HSE12s predicts that Ba4BiI5 (barium bismuth iodide) (space group Immm) has a computed Eg^dir of 1.783 eV.
rev-vdW-DF2 gives Ti2FeCoSb2 (space group I-42d) an electronic DOS in a window of about ±0.4 eV centered on the Fermi energy of 0.929 states/eV per atom, an electron spin polarization in an energy window around EF of -33.35 % and a largest on-site spin moment of 0.981 μ_B.
PBEsol predicts that a neutral Se-site vacancy (site 1 of 3) in CdSe (cadmium selenide) (space group R3m) (24-atom cell, Se-rich) has an energy of formation of 2.8 eV.
r2SCAN gives TiNb2N3 (titanium niobium nitride) (space group P-6m2) an E_f of -1.5 eV atom⁻¹.
HSE06 predicts that intermetallic Pd5Ag2Au (space group Cmmm) has a volume per atom of 16 A^3/atom.
WC predicts that the intermetallic SrZnSn2 (0 1 0) surface (space group P2_1/m) (11.3 Å film) (remark: doubtful: the reference from which the result counts may be unsound) has a surface formation energy of 0.7 J m⁻².
WC predicts that K2SBr5Cl (space group I4mm) (remark: doubtful: the cell and its end members may not have kept one structure) has a ΔE_mix vs. Fm-3m K2SCl6 and Fm-3m K2SBr6 of 3.198 meV/atom.
r2SCAN predicts that In2TaNbO8 (space group C2) has a ΔE_mix vs. C2 InTaO4 and C2 InNbO4 of 0.570 meV/atom.
HISS gives the (1 0 0) surface of IrB (iridium boride) (space group P4/nmm) (8.5 Å film) (remark: doubtful: it includes the strain energy of another functional's geometry) a surface formation energy of 2.8 J m⁻².
HSE06+D3 predicts that BiSb7S12 (space group Pm) has a theoretical density of 4.867 g/cm3, a mean NN distance of 2.504 Å, a lattice constant a of 11.17 Å, a lattice parameter b of 3.835 Å, a unit cell dimension c of 11.52 Å and a β angle of the conventional unit cell of 90.36 degrees.
r2SCAN gives the (10-10) surface of ScMnGe (space group P-62m) (16.9 Å film) an electronic DOS in a window of about ±0.2 eV centered on the Fermi energy of 0.614 states/eV per atom, an electron spin polarization in an energy window around EF of -37.55 % and a largest on-site spin moment of 4.102 μ_B.
PBEsol gives the intermetallic ScMnRh2 (1 1 0) surface (space group Fm-3m) (4.4 Å film) (remark: doubtful) an electron spin polarization in an energy window around EF of 30.28 %.
SG4 predicts that rutile TiO2 (space group P42/mnm) has a computed max. energy gap near EF of 1.848 eV and a computed highest occupied to lowest unoccupied eigenvalue gap of 1.848 eV. Experiment gives TiO2 (P42/mnm) a band gap of 3.0 eV (rutile, bulk).
r2SCAN gives Cl substituting for Te (next to 3 In) in AgIn5Te8 (space group P-42m) (1 in 16) a computed max. energy gap near EF of 0.203 eV and a computed highest occupied to lowest unoccupied eigenvalue gap of 0.000 eV. When undoped AgIn5Te8 (P-42m) is measured, the band gap is 1.11 eV (optical).
HSE06 predicts that the intermetallic Ta5Rh4Pt (1 0 1) surface (space group P4/mmm) (5.6 Å film) has a work function Φ of 4.2 eV.
r2SCAN predicts that Ag substituting for Nb in A15 Nb3Al (space group Pm-3n) (1 in 24) has a lattice constant a of 5.181 Å, an average distance from the dopant site to its 14 nearest neighbors of 3.041 Å and a relative variation of the volume per atom of -0.086 %.